a-Si3N4 with 4.3 NH2/nm² and 4.3 NH/nm², reaction GeH4 → GeH3* + H* (with the H going to the surface's N, opening one of the surface's Si-N bonds), slab cell with a surface area of 1.16 nm² by r²SCAN+rVV10 (remark: this method missed its lab check on barriers; its edge-sharing tetrahedra may be unusually reactive; one patch of a glass that a learned potential made; the slab has a lower form) → reaction barrier from the adsorbed state 1.04 eV, apparent activation energy relative to the separated reactants 0.70 eV
H:Si0.5Ge0.5(100)-(2×1) with both atoms of every dimer singly H-terminated, O atom (bonded to O, and to Si of the surface; one of 2 alike) of intact adsorbed O3, coverage = 0.82/nm2 by PBEsol ΔSCF on r²SCAN+rVV10 geometries (remark: not checked against measurements; one random arrangement of the alloy; at best metastable, as a reacted form is lower; a bond of the surface opens; less sure, as electrons probably drifted into a level that the hole pulls down) → ΔE_B(O 1s) relative to O-bound O in O3 gas -4.72 eV
InGaZnO4 (amorphous), In atom (bonded to 6 O; 3.91 Å from the defect) at interstitial H (charge +1; as a hydroxyl; nearest metals Zn at 2.4 Å, Zn at 2.5 Å, Zn at 2.6 Å, In at 2.7 Å and Zn at 2.9 Å) by LAK on r²SCAN geometries (remark: such values missed their lab check, which had only other elements; a learned potential made the glass; includes a lasting rearrangement of the glass) → nuclear quadrupole interaction constant C_Q(¹¹⁵In) -168 MHz
α-quartz SiO2 in P3221, C on O's site next to Sn on Si's site, charge -1, spin 1/2, about C1 symmetry, nucleus: O with 2 Si at 1.60 to 1.64 Å, 2.81 Å from the atom with the most spin by DD-PBE0 on HSE06 geometries → isotropic hyperfine interaction with the oxygen-17 nucleus -9.71 MHz, ¹⁷O anisotropic hfi parameter (A∥ − a)/2 -5.15 MHz, ¹⁷O C_Q -5.14 MHz, Voronoi spin population of the atom 0.030 electrons
gaseous Ru(OH)2⁻, quartet, anion of: dihydroxoruthenium by ωB97X-D3(BJ) → zero point energy (ZPE) 0.647 eV, lowest vibrational frequency in the harmonic approximation 134 cm-1, largest harmonic wavenumber 3876 cm-1
bond cleavage in CH3C(CH3)NC* yielding CH3C(CH2)NC* and H* on the Ni/Si-terminated (111) facet of NiSi decorated with Si adatoms at 13.0 nm⁻², lateral cell area: 1.16 nm² by RPBE//rev-vdW-DF2 (remark: not checked against measurements; the surface itself rearranges) → ΔE_r (each adsorbed species calculated separately) -0.19 eV
gaseous TeH(hmds), hmds: bis(trimethylsilyl)amido by PBE0-D3(BJ) → Te-L bond length (L bound through H) 1.671 angstrom, Te-L bond length (L bound through N) 2.028 angstrom, IAO atomic charge at the Te centre 0.35 e, QTAIM charge on the central Te 0.69 e
Sc-substituted wurtzite GaN (33.3% of all cation sites) with neighboring c-plane cation layers filled one by one, supercell of Ga32Sc16N48, σ_ij = 0 for all components by r²SCAN+rVV10 (remark: this method missed its lab check) → ε_∞ perpendicular to c 5.85, ε_∞,∥ 5.82
otherwise H-covered Si(001)-2×1, band of the antisymmetric deformation of SiH3 bonded to Ge (2 modes per cell) at the reacting site after the step SiH4(g) → SiH3* + H* (at the two atoms of one dimer (bare Ge and bare Ge)), 2.4 nm² cell by rev-vdW-DF2 (remark: the product may have lower forms) → intensity-weighted ⟨ν̃_harm⟩ 906 cm-1
gas-phase dissociative ionization e⁻ + SiI(OMe) → Si(OMe)⁺ + I + 2 e⁻ by ωB97M-V//ωB97X-D3(BJ) (remark: not checked against measurements) → thermochemical onset at 0 K 9.18 eV
B-Ta2O5 in C2/c, Bi on Ta's site by r²SCAN → distance between Bi and its nearest neighbor O in the +2 charge state 2.00 angstrom, distance of the Bi atom from the lattice site, charge +2 0.27 angstrom, distance between Bi and its nearest neighbor O in the +1 charge state 2.05 angstrom, distance of the Bi atom from the lattice site, charge +1 0.11 angstrom, distance between Bi and its nearest neighbor O in the 0 charge state 2.02 angstrom, distance of the Bi atom from the lattice site, charge 0 0.04 angstrom
gas-phase reaction Al(CH3CH(CH3)O)(C2H5)2 → Al(CH3CH(CH3)O)(C2H5)(CH2) + CH3 by a collision-limit estimate on ωB97M(2)//PBE0-D3(BJ) with Lindemann falloff (remark: not checked against measurements) → log10 of an upper bound on the rate constant in s⁻¹ at 300 °C, in 100 Pa of N2 -12.8
bare NiAl(110), surface Al atom (bonded to 6 Ni and 2 Al, and to Ga of the adsorbate; 0.2 Å above the adsorbate-free surface's top heavy atom) beside intact adsorbed GaEt3, coverage 1.08 per nm² by r²SCAN ΔSCF on r²SCAN+rVV10 geometries (remark: its lab check passed, but had no case like this; its calibration, in a metal, may not carry over; at best metastable, as a reacted form is lower) → binding energy of the Al 2p3/2 photoemission line (zero at the Fermi level, calibrated using one measured line) 72.81 eV
perovskite BaTiO3 with 5 Hf for Ti in 8 formula units, one quasi-random cell, stress-free, space group Amm2, pseudocubic axes a ≤ b ≤ c by PBEsol (remark: not checked against measurements; its symmetry isn't settled; includes local shifts around the defects) → mean polar displacement Δ_Ti along a 0.000 angstrom, average polar shift of Ti in the b direction 0.111 angstrom, average polar shift of Ti in the c direction 0.111 angstrom
aqueous cleavage of the Si-O bond of Si(OH)2-O in the ring Si(OH)2O(Si(OH)2O)3 (a cluster model of SiO2) by HF, 3 added explicit waters, c(etchant) = 1 mol/L, associative path instead of the lowest path located by r²SCAN-D4/SMD//B3LYP-D4 (remark: this method missed its lab check) → free energy of activation ΔG_act (25 °C, max. rise from reactants or any prior minimum) 55.7 kJ mol⁻¹
gas-phase reaction Ga(OiPr) → Ga + OiPr by a collision-limit estimate on PBE0-D3(BJ) (remark: not checked against measurements) → upper bound on log10(k∞/s⁻¹) at 200 °C -26.5, upper bound on log10(k∞/s⁻¹) at 300 °C -19.0, upper bound on log10(k∞/s⁻¹) at 400 °C -13.7
wurtzite AlN, (0001) film at 0% biaxial strain by r²SCAN (remark: not checked against measurements) → lattice parameter a 3.107 angstrom, c lattice parameter 4.978 angstrom
dissociative attachment process e + SnBr3 → Br⁻ + SnBr2 in the gas phase by B2GP-PLYP-D3(BJ)//ωB97X-D3(BJ) (remark: not checked against measurements) → thermochemical onset at 0 K -1.85 eV
MgCl2 (bulk) in R-3m, etch reaction MgCl2(s) + TMEDA(g) → MgCl2(TMEDA)(g) (TMEDA = tetramethylethylenediamine) by HSE06-D3(BJ)//r²SCAN+rVV10 (remark: only r2SCAN+rVV10 has a lab check's verdict) → overall energy of reaction per atom etched 0.41 eV
bare amorphous Al2O3, surface O atom (bonded to H and 2 Al; donating an H bond to O; 0.2 Å below the adsorbate-free surface's top heavy atom) beside reacted H2O (split into OH (on Al) and H (on O)), coverage 0.90 per nm² by HSE06 ΔSCF on r²SCAN+rVV10 geometries (remark: one small patch, and a learned potential made the glass; other products may be lower) → E_B(O 1s) (adsorbate-free surface E_vac = 0, calibrated to one experimental line) 537.75 eV, O 1s CLS relative to the substrate component 0.93 eV
SrRu2P2 in I4/mmm, #139 by r²SCAN → lattice parameter a 4.031 angstrom, unit-cell parameter c 11.334 angstrom; vs experimental value: a = 4.033, c = 11.135 Å (diffraction)
dissociation of adsorbed SiCl2F2 into adsorbed SiCl2F and an adsorbed F atom on Si-terminated PtSi(011) (axes b < a < c) by optB88-vdW//rev-vdW-DF2 (remark: the same calculation in rev-vdW-DF2 missed its lab check) → energy barrier for the surface reaction from the adsorbed initial state 0.84 eV, transition-state energy referenced to the vapour-phase reactant 0.41 eV
surface reaction RhHCl2* + H* ⟶ RhCl2* + H2* on the Al/Rh-terminated RhAl(110) slab by RPBE//rev-vdW-DF2 (remark: this method puts whole depositions too far uphill) → ΔE_r (each adsorbed species calculated separately) 0.04 eV
the gas-phase dissociative ionization e⁻ + TaCl3(OtBu) → TaCl3 + OtBu⁺ (rearranged) + 2 e⁻ by ωB97M-V//ωB97X-D3(BJ) (remark: not checked against measurements; a ground state's spin is unsure; spin-contaminated) → thermochemical onset at 0 K 10.44 eV